In the lab, unstrained AgGaSe2 (I-42d) shows a volume of 24.26 Å³/atom (diffraction). Calculations on chalcopyrite AgGaSe2 (uniaxially strained by +2.4% along [110]) with DFT (PBEsol) yield a mean atomic volume of 24.4 Å^3/atom.

Calculations on CdAlAsTe [R3m] with DFT (PBEsol) yield a mean atomic volume of 27.9 Å^3/atom.

Calculations on Ga4Te3Se [P3m1] with PET-OMat-S+D3(BJ) (machine-learned potential) yield a mean atomic volume of 28.6 Å^3/atom.

With rev-vdW-DF2, we obtain for tin carbide (SnC) [P4_2/mnm] (uniaxially strained by +0.5% along [001]) a mean atomic volume of 17.1 Å^3/atom.

With DFT (PBEsol), we obtain for the Pt-Au-Cu-In compound PtAuCuIn [F222] a mean atomic volume of 15.8 Å^3/atom.

Calculations on platinum nickel oxide (PtNiO4) [P2/m] with r2SCAN+D3(BJ) yield a mean atomic volume of 10.7 Å^3/atom.

With EAM (force field), we obtain for Ta5Mo [P2/m] a mean atomic volume of 17.5 Å^3/atom.

With DFT (PBEsol), we obtain for the Ca-Al-In compound CaAlIn [I4/mmm] a mean atomic volume of 24.6 Å^3/atom.

Experimentally, YAg (Pm-3m) has a volume of 23.52 Å³/atom (diffraction). With MACE-MPA-0 (machine-learned potential), we obtain for the Y-Ag compound YAg [P6_3/mmc] a mean atomic volume of 27.6 Å^3/atom.

With DFT (PBEsol), we obtain for rubidium gold fluoride (Rb2AuF) [R-3m] a mean atomic volume of 29.3 Å^3/atom.

With HSE06+D3(BJ), we obtain for tetradymite-type Bi2Te2Se (uniaxially strained by -1.5% along [1-100]) a mean atomic volume of 30.4 Å^3/atom.

With DFT (PBEsol), we obtain for iron zinc germanide (Fe6ZnGe) [P4/mmm] (under biaxial strain of +1.6% in the (001) plane) a mean atomic volume of 11.6 Å^3/atom.

Calculations on Mg2Zn2S3Se [Pm] (uniaxially strained by -1.6% along [010]) with PET-MAD-S 1.6 (machine-learned potential) yield a mean atomic volume of 21.8 Å^3/atom.

Calculations on the Zr-Cr-Ir compound Zr2Cr3Ir [R-3m] with SevenNet-l3i5 (machine-learned potential) yield a mean atomic volume of 15.7 Å^3/atom.

Calculations on the Nb-Co-Mo compound NbCoMo4 [Cmmm] with SevenNet-l3i5 (machine-learned potential) yield a mean atomic volume of 15.6 Å^3/atom.

Calculations on the Sc-Hf-Mo compound ScHfMo4 [F-43m] with SCAN yield a mean atomic volume of 17.8 Å^3/atom.

With MACE-MPA-0 (machine-learned potential), we obtain for RbCdYBr5Cl [P1] a mean atomic volume of 39.9 Å^3/atom.

With HISS+SOC, we obtain for Pb5Se4Te [R-3m] (under biaxial strain of +2% in the (0001) plane) a mean atomic volume of 30.4 Å^3/atom.

With DFT (r2SCAN), we obtain for In4GaNAs4 [I-4] a mean atomic volume of 24.2 Å^3/atom.

Calculations on Cu2B2S3Se [C2] (under biaxial strain of +2% in the (001) plane) with DFT (r2SCAN) yield a mean atomic volume of 15.1 Å^3/atom.

With PET-OMat-S (machine-learned potential), we obtain for the Mo-Ru-Cu-Al compound Mo5RuCuAl [Pmm2] a mean atomic volume of 14.8 Å^3/atom.

Calculations on PbPtS3Te [P3m1] with rVV10 yield a mean atomic volume of 24.6 Å^3/atom.

With optPBE-vdW, we obtain for Zn2GaPN4 [I-4] (under biaxial strain of +2% in the (001) plane) a mean atomic volume of 11.2 Å^3/atom.

With hybrid DFT (HSE06), we obtain for AgCuZnPbSe4 [I-4] a mean atomic volume of 25.7 Å^3/atom.

With DFT (r2SCAN), we obtain for Pb2Sn2S3Se [R-3m] a mean atomic volume of 26.3 Å^3/atom.

Calculations on Cd4HgS3Te2 [R3m] with Stillinger-Weber (force field) yield a mean atomic volume of 28.2 Å^3/atom.

With EAM (force field), we obtain for the Pd-Ag compound PdAg [Pmmn] a mean atomic volume of 15.8 Å^3/atom.

With DFT (LDA), we obtain for MgPb2SSe2 [P-3m1] a mean atomic volume of 24.6 Å^3/atom.

Calculations on the Sc-Pt-Zn compound ScPt2Zn [I4/mmm] (uniaxially strained by -0.75% along [100]) with SCAN+rVV10 yield a mean atomic volume of 15.1 Å^3/atom.

With r2SCAN+SOC, we obtain for BaGaSi [Pmmm] a mean atomic volume of 26.7 Å^3/atom.

Calculations on 4H-SnS2 (P = 2 GPa) with rev-vdW-DF2 yield a mean atomic volume of 21.8 Å^3/atom.

Calculations on PbSi6C7 [I-4m2] with DFT (r2SCAN) yield a mean atomic volume of 11.3 Å^3/atom.